## Li3SbSe4 (P-43m)
HSE06 hybrid DFT results
calculated bandgap energy: 2.9 eV

## Ba3Sb2 (P-3m1)
rev-vdW-DF2 results
formation enthalpy: -1.1 eV atom⁻¹
experimental value: Ba3Sb2 (phase not stated): formation enthalpy = -175 kcal/mol, or -1.518 eV/atom (298 K)

## B2ClBr5 (Pm)
rVV10 results
remark: doubtful
orientationally averaged effective hole mass (harmonic average): 2.026 m₀

## Ti2SSeTe2 (P3m1)
BEEF-vdW results
formation enthalpy: -1.0 eV atom⁻¹

## Fr2RhF5 (P4/mmm)
DFT-LDA results
magnetization M: 0.0 μ_B/atom

## TiSi2O6 (P-31m)
r2SCANh results
calculated bandgap energy: 3.5 eV

## Cr5NiPt2N2 (I4/mmm)
rev-vdW-DF2 results
remark: doubtful
electronic density of states near the Fermi level (within about 0.4 eV): 1.099 states/eV per atom
spin polarization near the Fermi level: 20.30 %
largest atomic spin magnetic moment: 2.101 Bohr magnetons

## Li6YLuAs4 (C2/m)
DFT (PBEsol) results
lowest optical phonon frequency at Γ (imaginary shown as negative): 85.72 cm^-1

## theta-tantalum(III) nitride
r2SCAN meta-GGA results
elastic constant C33: 860.2 GPa
elastic constant C44: 248.3 GPa
largest normal-mode wavenumber at the simulation cell's Brillouin-zone center: 595.3 cm^-1
VRH Poisson's ratio: 0.213
longitudinal wave velocity of the polycrystalline aggregate: 6.851 km/s
transverse wave speed c_T in a polycrystalline solid: 4.139 km/s

## manganese distannide (MnSn2) (P4/mmm)
v2-sregTM results
remark: not the ground state
magnetization M: 1.2 μ_B/atom

## Cu2NiI4 (I-42m)
MACE-MPA-0 (machine-learned potential) results
Voigt–Reuss–Hill shear modulus: 8.99 GPa
polycrystalline Young's modulus (Hill): 23.12 GPa
largest normal-mode wavenumber at the simulation cell's Brillouin-zone center: 169.8 cm^-1
VRH Poisson's ratio: 0.286
longitudinal wave velocity of the polycrystalline aggregate: 2.395 km/s
transverse wave speed c_T in a polycrystalline solid: 1.312 km/s

## Sc2NbVO7 (Cm)
r2SCAN meta-GGA results
mean atomic volume: 13 Å3/atom

## C54 titanium digermanide
PET-OMat-S (machine-learned potential) results
remark: without LO-TO splitting
highest Γ-point phonon frequency: 292 cm^-1

## Sr4SSe3 (P4/mmm)
DFT (PBEsol) results
low-frequency dielectric constant: 12

## Ag2ZnGeTe4 (I-4), +3.6% shear, axes [100] and [001]
DFT (PBEsol) results
remark: without LO-TO splitting
highest Γ-point phonon frequency: 214 cm^-1

## HfAs2O6F2 (P-3m1)
SevenNet-0+D3(BJ) (machine-learned potential) results
remark: without LO-TO splitting
highest Γ-point phonon frequency: 988 cm^-1

## PtIn2 (Fm-3m), (111) plane strained biaxially by +2.4%
r2SCAN meta-GGA results
mean atomic volume: 22 Å3/atom
experimental value: unstrained PtIn2 (Fm-3m): volume = 21.48 Å³/atom (diffraction)

## Zn5S4Te (R3m), pressurized to 3 GPa
M06 results
calculated bandgap energy: 1.8 eV

## Rh7Ga (Fm-3m), uniaxial strain ∥ [001]: +0.8%
r2SCAN meta-GGA results
remark: without LO-TO splitting
highest Γ-point phonon frequency: 263 cm^-1

## HfRh3B (Pm-3m)
r2SCAN meta-GGA results
remark: without LO-TO splitting
highest Γ-point phonon frequency: 564 cm^-1

## Ba3NP (P63/mmc)
PET-OMAD-S+D3(BJ) (machine-learned potential) results
formation enthalpy: -0.8 eV atom⁻¹

## Y2PTe (R-3m)
HSE06 hybrid DFT results
electronic density of states near the Fermi level (within about 0.2 eV): 0.323 states/eV per atom
Fermi-surface average of v_F: 6.773 10⁵ m/s

## Zn2RhCu (P4mm)
PET-OMat-S (machine-learned potential) results
remark: without LO-TO splitting
highest Γ-point phonon frequency: 209 cm^-1

## Co4P4SeS3 (R3)
r2SCAN+rVV10 results
average electron effective mass: 3.39 m₀

## antiperovskite Mn3AgN (Pm-3m)
DFT (PBEsol) results
remark: not the ground state
lowest optical phonon frequency at Γ (imaginary shown as negative): 156.3 cm^-1

## NbV3Ni8 (Immm), (001)-plane biaxial strain: +1%, cell clamped out of plane
CHGNet 0.3.0 (machine-learned potential) results
strain-induced change in total energy: 3.675 meV atom⁻¹
average in-plane stress (σ_xx + σ_yy)/2 (tensile > 0): 4.860 GPa

## MgNiZn (Imma), using the MgIrZn cell parameters
DFT (PBEsol) results
electron-phonon coupling constant λ: 0.244
electronic MFP λ_e (T = 300 K): 12.17 nm

## CaAs2S3O (Cm)
DFT (PBEsol) results
remark: doubtful
average high-frequency dielectric constant: 7.323
polarization-averaged long-wavelength refractive index: 2.706

## YGaN2 (P3m1)
PBE0 results
calculated bandgap energy: 2.7 eV

## MgHgO2 (R-3m), uniaxial strain ∥ [1-100]: +2%
HSE06 hybrid DFT results
mean atomic volume: 14 Å3/atom

## MgCd3O4 (P-43m)
AM05 results
calculated bandgap energy: 0.5 eV

## trigonal elemental selenium, (11-20)-plane biaxial strain: +1.6%, cell clamped out of plane
PBEsol+D3 results
remark: doubtful: it relaxed to a cell whose proportions differ from the given one's by over 8%
strain-induced change in total energy: 3.767 meV atom⁻¹
average in-plane stress (σ_xx + σ_yy)/2 (tensile > 0): 1.755 GPa